At the LDA (VWN) level, Pt2In3 (space group P-3m1) shows a density of states N(E) averaged over approximately E_F ± 0.4 eV of 0.264 states/eV per atom.
According to DFT-HSE06, Cl6 Cu1 In1 K1 Rb1 (space group No. 166) (superlattice with 2/2 periodicity) has a calculated band gap E_g of 1.2 eV.
At the DFT-PBEsol level, Na2 S1 Se1 Sr1 (space group No. 156) (superlattice with 1/1 periodicity) shows a calculated band gap E_g of 2.5 eV.
At the WC level, Bi1 Sb1 Ta2 Zr4 (space group No. 123) (superlattice with 1/1 periodicity) shows a density of states N(E) averaged over approximately E_F ± 0.4 eV of 0.716 states/eV per atom.
At the r²SCAN-L level, Fe2 Ni5 Pd5 (space group No. 47) (superlattice with 1/1 periodicity) shows a magnetic moment per atom of 0.9 Bohr magnetons per atom.
Measurements on ZrPt (Cmcm) find a formation enthalpy of -190 kJ/mol. At the DFT (LDA) level, CrB-type ZrPt (remark: doubtful: it includes the strain energy of another functional's geometry) shows a ΔH_f of -1.1 eV atom⁻¹.
According to HSEsol, TiTaRuNi3 (space group R3m) has a density of states N(E) averaged over approximately E_F ± 0.4 eV of 0.629 states/eV per atom.
At the DFT-r2SCAN level, B2 RhAl (space group Pm-3m) shows a density of states N(E) averaged over approximately E_F ± 0.4 eV of 0.311 states/eV per atom.
At the DFT-r2SCAN level, Co1 Cu1 Ni1 Si3 (space group No. 160) shows a calculated band gap E_g of 0.0 eV.
At the MS2 level, As2 Fe3 Hf1 Ti1 (space group No. 160) (superlattice with 1/1 periodicity) (remark: doubtful: it includes the strain energy of another functional's geometry) shows a ΔH_f of -0.5 eV atom⁻¹.
At the DFT-PBEsol level, Ni2 S6 Te1 (space group No. 162) shows a density of states N(E) averaged over approximately E_F ± 0.4 eV of 0.541 states/eV per atom, an isotropic shear modulus μ (Hill approximation) of 28.17 GPa, a VRH Young's modulus of 73.49 GPa, a C11 of 158.5 GPa, a C12 of 53.88 GPa and a C13 of 52.39 GPa.
According to DD-RSH-CAM, Ag2 Al1 Ga1 S4 (space group No. 156) (superlattice with 2/2 periodicity) has a calculated band gap E_g of 2.3 eV.
At the MGGAC level, Bi1 S1 Sc3 Se1 (space group No. 47) (superlattice with 1/1 periodicity) shows a calculated band gap E_g of 0.0 eV.
According to DFT (LDA), P1 Te2 Y3 (space group No. 164) has a density of states N(E) averaged over approximately E_F ± 0.4 eV of 0.481 states/eV per atom.
According to HSEsol, CaF2-type PtAl2 has a density of states N(E) averaged over approximately E_F ± 0.4 eV of 0.331 states/eV per atom.
Measurements on TiB (Pnma) find a volume of 10.67 Å³/atom (diffraction). At the PET-MAD-S 1.6 (machine-learned potential) level, B27-TiB shows an average volume per atom of 11 Å³/atom.
At the DFT (LDA) level, N1 Zn1 Zr2 (space group No. 63) (remark: doubtful: it includes the strain energy of another functional's geometry) shows a ΔH_f of -1.4 eV atom⁻¹.
At the DFT-PBEsol level, ordered Sc0.5In0.5N (space group No. 115) (superlattice with 1/1 periodicity) shows a CBM effective mass of 0.27 m_0.
At the mTASK level, zircon-type LuCrO4 shows a magnetic moment per atom of 0.2 Bohr magnetons per atom.
At the PET-OMAD-S (machine-learned potential) level, Mo4 Ta1 Ti1 (space group No. 216) shows a ΔH_f of 0.0 eV atom⁻¹.
According to DFT-r2SCAN, Ba1 Ge4 Ni2 Sr1 Zn2 (space group No. 21) has a density of states N(E) averaged over approximately E_F ± 0.4 eV of 0.476 states/eV per atom.
According to DFT-r2SCAN, Co1 Fe1 Ru4 Sc6 (space group No. 123) (superlattice with 2/2 periodicity) (remark: doubtful: it includes the strain energy of another functional's geometry) has a ΔH_f of -0.4 eV atom⁻¹.
According to vdW-DF-C09, Cd2 V1 Zn1 (space group No. 123) has a density of states N(E) averaged over approximately E_F ± 0.4 eV of 0.676 states/eV per atom.
At the PET-OMAD-S (machine-learned potential) level, B2 C1 La2 N1 Rh2 (space group No. 99) (superlattice with 1/1 periodicity) shows a bulk elastic modulus of 156 GPa.